Calculated properties

With HSE, we obtain for Ca1 Mn1 Pt1 Si2 (space group I4̄m2, no. 119) a lowest zone-center optical phonon frequency (negative if imaginary) of 117.1 cm^-1. Calculations on Cr2AlB2 (space group Cmmm) with r²SCAN yield a mean atomic volume of 9.3 Å³ per atom. With GGA-PBEsol, we obtain for Mg1 S2 Zn1 (space group R3̄m, no. 166) a mean atomic volume of 22.5 Å³ per atom. With r2SCAN-L, we obtain for Au1 In2 Pd1 (space group P3̄m1, no. 164) a density of electronic states g(E) within roughly 0.2 eV on either side of the Fermi level of 0.442 states/eV per atom and an average vF of 8.773 10⁵ m/s. Calculations on O2 S1 Zn3 (space group Pm, no. 6) with GGA-PBEsol yield a mean atomic volume of 13.9 Å³ per atom. Calculations on D019 WIr3 (space group P63/mmc) with r²SCAN (remark: doubtful) yield a density of electronic states g(E) within roughly 0.2 eV on either side of the Fermi level of 0.590 states/eV per atom. With r²SCAN, we obtain for In2 Mg1 (space group P6̄2m, no. 189) an a of 5.712 Å, a c-axis length of 5.178 Å, a ρ_calc of 5.765 g/cm3 and a mean NN distance of 3.206 Å. Calculations on Cu1 Sn3 Sr1 (space group I4mm, no. 107) with r²SCAN yield a density of electronic states g(E) within roughly 0.2 eV on either side of the Fermi level of 0.261 states/eV per atom, a free-carrier plasma energy averaged over all directions of 5.100 eV, an in-plane Drude plasma frequency of 6.040 eV, an unscreened plasma frequency along c of 2.249 eV, an orientation-averaged ρλ product of 20.54 10⁻¹⁶ Ω m² and a ρλ figure of merit for basal-plane transport of 15.22 10⁻¹⁶ Ω m². Calculations on N4 Zr3 (space group R3̄m, no. 166) with HSE yield a calculated direct band gap of 2.085 eV. In experiments on N4 Zr3 (cubic (c-N4 Zr3), I-43d), the band gap is 1.6 eV. With HSE, we obtain for P4 V1 (space group C2/c, no. 15) (biaxial ε∥ = -0.8%, (100) plane) a calculated bandgap energy of 0.00 eV. Calculations on Bi2 Ge1 Te4 (space group R3̄m, no. 166) with GFN1-xTB (tight binding) yield a lowest zone-center optical phonon frequency (negative if imaginary) of -149.5 cm^-1. With AK13, we obtain for Mg1 O4 Sn1 Zn1 (space group Imma, no. 74) (remark: doubtful) a harmonic average of the effective mass of holes over crystal directions of 1.404 mₑ. With LAK, we obtain for Lu1 O6 Sc3 (space group P3m1, no. 156) a harmonic average of the effective mass of holes over crystal directions of 0.938 mₑ. Calculations on Ni1 Ru1 Ta1 Zn1 (space group Pmmm, no. 47) with MACE-MPA-0 (machine-learned potential) yield a formation enthalpy of -0.24 eV atom⁻¹. With GGA-PBEsol, we obtain for LiGaS2 (space group I-42d) a mean atomic volume of 19.7 Å³ per atom. As measured, LiGaS2 (Pna21) has a volume of 19.90 Å³/atom (diffraction). Calculations on Ba1 S2 (space group I4/mcm, no. 140) (biaxial ε∥ = +1.5%, (001) plane) with DD-r2SCANH yield a calculated bandgap energy of 3.00 eV. When Ba1 S2 (C2/c) is measured, the band gap is 2.72 eV (nanostructure, diffuse reflectance). Calculations on C2 Ge1 Si7 (space group R3m, no. 160) (biaxial ε∥ = -1%, (0001) plane) with GGA-PBEsol yield an a of 3.508 Å, a c-axis length of 44.94 Å, a ρ_calc of 3.050 g/cm3, a mean NN distance of 2.113 Å, a distance from silicon to the closest atom in its first coordination shell of 1.893 Å and a longest Si–neighbour distance in the first coordination sphere of 2.342 Å. Calculations on Nb1 Rh2 Zn1 (space group Fm3̄m, no. 225) with GGA-PBEsol yield a calculated bandgap energy of 0.00 eV. Calculations on As1 Be1 H1 Mg1 (space group P3m1, no. 156) (cell parameters taken from MgBePH) with GGA-PBEsol yield a lowest zone-center optical phonon frequency (negative if imaginary) of 172.7 cm^-1. With GGA-PBEsol, we obtain for Hf1 Mo2 Si6 (space group C222, no. 21) a lowest zone-center optical phonon frequency (negative if imaginary) of 131.6 cm^-1. Calculations on K3OCl (space group P4/mbm) (on the lattice of K3OBr) with r²SCAN yield a calculated bandgap energy of 1.41 eV. With LDA, we obtain for V4 W1 Zr1 (space group F4̄3m, no. 216) (under 3 GPa) a density of electronic states g(E) within roughly 0.2 eV on either side of the Fermi level of 1.358 states/eV per atom. With PET-MAD-S 1.6 (machine-learned potential), we obtain for In1 N4 Sc1 Y2 (space group P4/mmm, no. 123) (biaxial ε∥ = -0.5%, (001) plane) a strain-induced change in total energy of 0.791 meV/atom and a mean in-plane stress σ∥ (positive = tensile) of -1.910 GPa. With GGA-PBEsol, we obtain for C3 Ca3 Se1 (space group P6̄m2, no. 187) (biaxial ε∥ = +2%, (0001) plane) a strain-induced change in total energy of 7.223 meV/atom and a mean in-plane stress σ∥ (positive = tensile) of 3.159 GPa. With r²SCAN, we obtain for Cd3InGa8 (space group P-4m2) (remark: doubtful: the cell and its end members may not have kept one structure) an InGa₂–CdGa₂ mixing energy (Fd3̄m endmembers as reference) of -8.979 meV/atom. Calculations on LiZnN (space group R3m) with LDA yield a formation enthalpy of -0.38 eV atom⁻¹. As measured, LiZnN (F-43m) has a formation enthalpy of -137 kJ/mol, or -0.475 eV/atom (powder, high-temperature oxide melt drop solution calorimetry). Calculations on InTlBi2 (space group I-42d) with PET-MAD-S 1.6 (machine-learned potential) yield a C44 of 18.52 GPa, a polycrystalline Poisson's ratio ν (Hill average) of 0.339, an aggregate compressional wave velocity VP of 2.595 km/s, an aggregate shear-wave velocity VS of 1.281 km/s and a ΘD (elastic) of 125.6 K. Calculations on Pd1 Ti4 Zn1 (space group Cmmm, no. 65) with r²SCAN yield a mean atomic volume of 16.1 Å³ per atom. Calculations on In1 Mg2 Rh3 (space group P4/mmm, no. 123) with r²SCAN yield a ρ_calc of 8.522 g/cm3, a mean NN distance of 2.702 Å, an a of 3.141 Å, a c-axis length of 9.323 Å and an average distance from the Mg site to its 14 nearest neighbors of 2.880 Å. With GGA-PBEsol, we obtain for chalcopyrite BeGeN₂ a harmonic average of the effective mass of holes over crystal directions of 0.544 mₑ, a Hill shear modulus of 145.6 GPa, an E_VRH of 352.4 GPa, a C11 of 319.4 GPa and a C12 of 141.0 GPa. Calculations on Ge2 Nb2 Ta1 Ti1 (space group P4mm, no. 99) with SevenNet-0 (machine-learned potential) yield a lowest zone-center optical phonon frequency (negative if imaginary) of 95.21 cm^-1. Calculations on La4 S2 Se1 Sn1 (space group I4̄m2, no. 119) with PET-OMat-S (machine-learned potential) yield a mean atomic volume of 28.9 Å³ per atom.